Simulation summary

compound	space group	system	functional	remark	theoretical band gap [eV]	observed
stishovite (SiO₂)	P4₂/mnm	(001)-oriented surface, film 5.4 angstroms in thickness	HSE06@PBE	-	6.25	bulk SiO2 (P42/mnm): optical gap 8.75 eV (single crystal, 290 K, optical absorption threshold)
NaCl-type LaS	-	-	rSCAN	-	0.00	band gap 0 eV (a metal, no gap)
2H-SnS₂	-	2D slab, 1L nanosheet	PBE0@PBE	-	3.09	SnS2 (P-3m1): band gap 2.27 eV (monolayer)
MgZnO2	P3m1	(11-20) surface, 8.2 Å film	HSE06@PBE	-	3.90	Mg0.5Zn0.5O (alloy): band gap 4.5 eV (film)
ZnHgTe₂	P-4m2	-	HSE	-	0.88	-
ZrSnS₂Se₂	P2/m	-	optB86b-vdW	-	0.00	-
2H-LiNbS₂	-	-	HSE06@PBE	-	1.08	-
ZrTeSe	-	2D slab	HSE	doubtful: the step to a band edge, which was taken from another method's bands, may not hold here	0.00	-
β-GaCo	-	(110)-oriented surface, film 16.3 angstroms in thickness	MS2	-	0.00	-
Ga6P5As	C2	-	HSE06@PBE	-	2.14	-
WTaGe₂Si₂	F222	-	WC	-	0.00	-
Ag2HgSiTe4	I-42m	-	r²SCAN	-	0.19	-